PET-MAD-S 1.6 (machine-learned potential) run on PbMg4Te2Se3 (Cm) finished: volume = 31.0 Å³/atom
DFT-PBEsol run on Ti2RuRh (Fm-3m) finished: volume = 14.2 Å³/atom
DFT-HSE06 run on inverse spinel Fe3O4, P = 10 GPa finished: volume = 10.3 Å³/atom [experiment: Fe3O4 (Fd-3m) at ambient pressure: volume 10.57 Å³/atom (diffraction)]
DFT-PBEsol run on Na2SnF6 (P-31m) finished: volume = 13.8 Å³/atom
PET-MAD-S 1.6 (machine-learned potential) run on B2PAs (P-4m2), -1.2% axial strain in the [100] direction finished: volume = 12.5 Å³/atom
HSEsol run on CoBiSe (Pmn21) finished: volume = 19.0 Å³/atom
BEEF-vdW run on BaMn2Bi2 (I4/mmm), P = 0.5 GPa finished: volume = 29.9 Å³/atom
PET-MAD-S 1.6 (machine-learned potential) run on CaO2 (C2/c) finished: volume = 12.3 Å³/atom
vdW-DF3-opt1 run on WGeSi (P-62m) finished: volume = 15.3 Å³/atom
mBEEF run on ZrW2Mo5 (I4/mmm) finished: volume = 15.9 Å³/atom
vdW-DF3-opt1 run on ZrCuAl (P63/mmc) finished: volume = 16.5 Å³/atom
HSE12s run on Ba2TaVN6 (Amm2) finished: volume = 16.4 Å³/atom
SCAN run on TaRh2Al (Fm-3m) finished: volume = 14.6 Å³/atom
DFT-PBEsol run on LaYNb2O8 (I-4) finished: volume = 12.9 Å³/atom
optB88-vdW run on MgTi5 (P-6m2) finished: volume = 17.8 Å³/atom
DFT (LDA) run on wurtzite MgSe (P6_3mc), biaxially strained by -1.2% in the (10-10) plane finished: volume = 25.6 Å³/atom
PET-OMAD-S+D3(BJ) (machine-learned potential) run on ordered ZnS0.5Te0.5 (P-4m2) finished: volume = 22.6 Å³/atom
DFT-r2SCAN run on ordered BeTe0.75Se0.25 (Amm2) finished: volume = 22.3 Å³/atom
DFT-PBEsol run on scheelite SrWO4, -0.75% axial strain in the [110] direction finished: volume = 14.4 Å³/atom
PET-OMat-S (machine-learned potential) run on Hf2Cr3Mn (R-3m) finished: volume = 14.6 Å³/atom
PET-OMAD-S+D3(BJ) (machine-learned potential) run on CuAlSTe (Cc), biaxially strained by +1% in the (001) plane finished: volume = 21.4 Å³/atom
DFT-PBEsol run on LaY2O4I (P4/mmm) finished: volume = 18.5 Å³/atom
DFT-PBEsol run on Fe6Ir2RhAu3 (C2/m) finished: volume = 13.6 Å³/atom
PET-MAD-S 1.6 (machine-learned potential) run on NaTl2NbSe4 (I-42m) finished: volume = 29.7 Å³/atom
rVV10 run on GaOCl (Pmmn) finished: volume = 16.5 Å³/atom
DFT-PBEsol run on LuScNb2O8 (I-4m2) finished: volume = 13.4 Å³/atom
PET-MAD-S 1.6 (machine-learned potential) run on FrBiF6 (R-3) finished: volume = 18.7 Å³/atom
GFN1-xTB (tight binding) run on SnGeSi6 (Pmm2), at 3 GPa finished: volume = 22.5 Å³/atom
r2SCAN+D3(BJ) run on monoclinic NO2 (P2_1/c), P = 6 GPa finished: volume = 10.1 Å³/atom [experiment: NO2 (P21/c) at ambient pressure: volume 13.54 Å³/atom (228 K, diffraction)]
r2SCAN-L run on Hf2Pd (I4/mmm) finished: volume = 19.4 Å³/atom [experiment: volume 19.48 Å³/atom (diffraction)]
PET-OMat-S (machine-learned potential) run on Ba3SrTa2O9 (P-3m1), biaxially strained by -1% in the (0001) plane finished: volume = 15.9 Å³/atom [experiment: unstrained Ba3SrTa2O9 (P63/mmc): volume 16.34 Å³/atom (diffraction)]
DFT-r2SCAN run on Ru2IrNi2Al5 (P4mm), -3% axial strain in the [100] direction finished: volume = 12.6 Å³/atom